DFT results

crystal, symmetry, functional, cell volume per atom [Å³ per atom], experiment
orthorhombic ZrCrGe₂, #55, r2SCAN, 16.6, -
monoclinic Na₂SnSe₃, #9, r2SCAN+rVV10, 30.0, -
cubic Fe₂CoAl, #216, r2SCAN, 11.6, -
AlAsO4, P3121, r2SCAN+rVV10, 13.3, "volume 13.63 Å³/atom (293 K, diffraction)"
orthorhombic LiNi₂O₄, #74, r2SCAN+U, 9.2, -
monoclinic magnesium dimolybdate, #14, HSE06, 16.2, volume 15.68 Å³/atom (diffraction)
orthorhombic Pd₅Ga₃, #55, r2SCAN, 14.6, volume 14.35 Å³/atom (diffraction)
half-Heusler HfCoBi, -, r2SCAN+rVV10, 19.1, -
orthorhombic Rh₁₃Pt₃, #38, r2SCAN, 14.0, -
Y3C, R-3m, vdW-DF3-opt2, 24.8, -
Ca5Zn3, I4/mcm, r2SCAN, 29.4, -
monoclinic lithium zinc germanate, #7, r2SCAN+rVV10, 10.7, -
Mg2BN2Cl, C2/c, r2SCAN, 14.9, Mg2BN2Cl (Pbca): volume 14.26 Å³/atom (diffraction)
orthorhombic Ca₂HfO₄, #55, r2SCAN, 13.1, -
rhombohedral Cs₂Au₃Sn₂, #166, r2SCAN, 44.9, -
Ag2BeSiS4, Pc, r2SCAN+rVV10, 19.0, -
orthorhombic Sr₃InP₃, #62, r2SCAN+rVV10, 27.4, volume 27.47 Å³/atom (diffraction)
D03 FeCo₃, -, r2SCAN, 11.2, -
orthorhombic Zr₃CuO, #63, r2SCAN+rVV10, 16.3, -
orthorhombic Sr₃Cu₄Zn₄, #71, r2SCAN+rVV10, 20.0, -
PrTa3O9, P21/m, r2SCAN, 13.0, volume 12.88 Å³/atom (diffraction)
orthorhombic Pt₃Sn₂Sb₄, #61, r2SCAN, 23.1, -
Ag2ZnGeTe4, I-42m, r2SCAN, 30.6, -
tetragonal Ni₆GaTe₂, #119, r2SCAN, 15.1, -